Crystal & Space group & measured & Theory & Energy of formation [eV/atom] \\
\hline
hexagonal PtPb & - & formation enthalpy = -69 kJ/mol (give or take 0.034, by direct synthesis calorimetry) & r²SCAN & -0.30 \\
AuAlO2 & I-4m2 & - & vdW-DF-cx & -1.80 \\
NbSeBr3 & P63/m & - & r2SCAN+D4 & -0.81 \\
Ca2Pd3Ga & R-3m & - & r²SCAN & -0.81 \\
SbOF & Pbcm & - & r2SCAN+D4 & -1.88 \\
CrB-type manganese monoboride & - & MnB (Pnma): formation enthalpy = -75.31 kJ/mol (298 K) & r²SCAN & -0.46 \\
HgIn2S4 & Fd-3m & - & r²SCAN & -0.64 \\
SrGa2GeO6 & C2/m & - & HSE & -2.13 \\
Bi2Sn3Se6 & C2/m & - & r2SCAN+rVV10 & -0.42 \\
NaCaAs & Pnma & - & r2SCAN+rVV10 & -1.04 \\
Pb2BrCl3 & R3m & - & r2SCAN+rVV10 & -1.32 \\
HgXe3 & P63/mmc & - & r2SCAN+D4 & 0.04 \\
Ca2NiRhH6 & Fm-3m & - & r²SCAN & -0.59 \\
thorium tetrachloride & I41/a & formation enthalpy = -1186.8 kJ/mol (tetragonal, 298 K) & r2SCAN+rVV10 & -2.59 \\
RbAuTe & Cmcm & - & r2SCAN+rVV10 & -0.71 \\
Hg3TiTcO3F7 & Pc & - & r²SCAN & -2.14 \\
CuGe2P3 & Cc & - & HSE06+D3 & -0.12 \\
tantalum oxytrifluoride & Cmcm & - & r2SCAN+rVV10 & -3.37 \\
BaPt3B2 & P6/mmm & - & GGA-PBE & -0.37 \\
CaGeF & R-3m & - & r²SCAN & -2.35 \\
CsLiAl2Sb2 & P3m1 & - & r²SCAN & -0.43 \\
Hf8TiSi7O32 & I-42m & - & r2SCAN+rVV10 & -3.50 \\
Mg3Hg4Pb & P4/mmm & - & GGA-PBEsol & -0.22 \\
PtAu2 & I4/mmm & - & r²SCAN & 0.03 \\